Calculated properties

Compound, Symmetry, Functional, Result, experiment
MoO(PO4), Pnma, r2SCAN+U and HSE06, electronic dielectric constant 3.52; ionic permittivity 4.63; optical refractive index 1.88; optical anisotropy Δn 0.127; sub-bandgap reflectance 0.093; electronic dipole polarizability 9.77 Å³ per formula unit, -
SrMg2VF8, Cmmm, HSE06, electronic dielectric constant 2.06; optical refractive index 1.44; optical anisotropy Δn 0.042; sub-bandgap reflectance 0.032; electronic dipole polarizability 9.86 Å³ per formula unit, -
TiSn7O16, Immm, HSE06, electronic dielectric constant 4.13; optical refractive index 2.03; optical anisotropy Δn 0.123; sub-bandgap reflectance 0.116; electronic dipole polarizability 34.7 Å³ per formula unit, -
LaTaO4, Cmc21, r2SCAN, electronic dielectric constant 4.69; ionic permittivity 43.1; optical refractive index 2.17; optical anisotropy Δn 0.066; sub-bandgap reflectance 0.136; electronic dipole polarizability 10.8 Å³ per formula unit, "LaTaO4 (monoclinic P21/c): electronic permittivity 4.63 (ceramic, 300 K, infrared reflectivity fit)"